DFT results

Within DFT-HSE06, Cs2LiBiO3 (space group P21/m, #11) is found to have a formation energy of -1.40 eV atom⁻¹.
In the lab, RuTe2 (Pa-3) shows a formation enthalpy of -121.1 kJ/mol (powder, 298.15 K, Knudsen effusion mass spectrometry at 860-1030 K). Within r²SCAN+rVV10, marcasite-type ruthenium ditelluride (space group Pnnm, #58) is found to have a formation energy of -0.41 eV atom⁻¹.
Within DFT-r2SCAN, Ti5Al2C3 (space group R-3m) is found to have a formation energy of -0.85 eV atom⁻¹.
Within r²SCAN+U, Ca2W3O8 (space group Cm, #8) is found to have a formation energy of -2.43 eV atom⁻¹.
Within r²SCAN+rVV10, In2Al2SnTe4 (space group C2, #5) is found to have a formation energy of -0.38 eV atom⁻¹.
Ac3Pd4 (space group R-3) was studied in DFT-r2SCAN, where its formation energy equals -0.82 eV atom⁻¹.
CsGeH3 (space group R3m, #160) was studied in r²SCAN+rVV10, where its formation energy equals -0.21 eV atom⁻¹.
Within r²SCAN+rVV10, Cs2Tl2PdSn2Te9 (space group P4/mbm) is found to have a formation energy of -0.50 eV atom⁻¹.
Al4Si3O12 (space group Pnma, #62) was studied in DFT-HSE06, where its formation energy equals -2.94 eV atom⁻¹.
KBaBi (space group F-43m, #216) was studied in DFT-r2SCAN, where its formation energy equals -0.89 eV atom⁻¹.
Rb2HgSiTe4 (space group C2, #5) was studied in r²SCAN+rVV10, where its formation energy equals -0.62 eV atom⁻¹.
Within DFT-r2SCAN, LaScGaN3 (space group Cc, #9) is found to have a formation energy of -1.31 eV atom⁻¹.
NaMg6InO8 (space group Fm-3m, #225) was studied in r²SCANh, where its formation energy equals -2.63 eV atom⁻¹.
Y2O2S (space group P63/mmc) was studied in DFT-HSE06, where its formation energy equals -3.37 eV atom⁻¹.
Within r²SCAN+U, ZnNiMnF6 (space group P42nm) is found to have a formation energy of -2.62 eV atom⁻¹.
Co6Al5Si (space group Cmmm, #65) was studied in DFT-r2SCAN, where its formation energy equals -0.54 eV atom⁻¹.